DFT results

r²SCAN+D3(BJ)-ATM predicts that C4H6Cl10Ge4 [P-1] ([010] axis strained uniaxially by -0.5%) has a volume of 19.5 Å³ per atom.
In the lab, unstrained Cu3Ti2 (I4/mmm) shows a volume of 13.77 Å³/atom (diffraction). EAM (force field) predicts that Cu3Ti2 [I4/mmm] ((001) biaxial strain, ε = -1%) (remark: doubtful: it relaxed to a cell whose proportions differ from the given one's by over 8%) has a volume of 14.2 Å³ per atom.